Computed values

At the PET-MAD-S 1.6 (machine-learned potential) level, Mg2Zr5ScRu4 intermetallic (space group I4/mmm) shows a polycrystalline transverse sound velocity of 2.522 km s⁻¹ and an elastic-constant Debye temperature T_D of 314.2 K.
According to r2SCAN, chalcopyrite CuBSe2 has a unit cell dimension a of 5.290 Å and a lattice parameter c of 9.663 Å.
According to PET-OMAD-S+D3(BJ) (machine-learned potential), the (11-20) surface of GaAl3BAs5 (space group R3m) (3.9 Å film) has a surface energy σ of 0.80 J m⁻².
According to mBEEF, BaPtAl6 intermetallic (space group P4/mmm) has a D(E) averaged from about 0.4 eV below to about 0.4 eV above E_F of 0.287 states/eV per atom.
At the MACE-MPA-0 (machine-learned potential) level, Ta3Nb3Pt2 (space group R32) shows a cell volume per atom of 17.3 A^3/atom.
According to HSE06, the (010) facet of La2LiO3H (space group Immm) (5.6 Å thick film) has a theoretical direct band gap of 2.640 eV.
At the r2SCAN level, VRuCoSi3 (vanadium ruthenium cobalt silicide) (space group R3m) shows a D(E) averaged from about 0.4 eV below to about 0.4 eV above E_F of 0.554 states/eV per atom.
At the BEEF-vdW level, InGaAl3Sb5 (indium gallium aluminum antimonide) (space group Cm) shows a direction-averaged hole mass m_h (harmonic mean) of 0.126 mₑ.
At the r2SCAN level, the (11-20) facet of IrCo3Ni2 intermetallic (space group P3m1) (7.7 Å thick film) shows a work function φ of 4.46 eV.
According to PBEsol, La2YSc intermetallic (space group R3m) has an E_form of 0.06 eV per atom.
At the r2SCAN+rVV10 level, an atomically thin sheet of 4Ha-tantalum(IV) selenide (N = 2 layers) shows a work function φ of 5.61 eV. When TaSe2 (P63/mmc) is measured, the work function is 5.5 eV (film, 4 layers, in-situ ultraviolet photoemission).
At the MACE-MPA-0 (machine-learned potential) level, KCa2BiO5 (space group Immm) shows a cell volume per atom of 16.2 A^3/atom.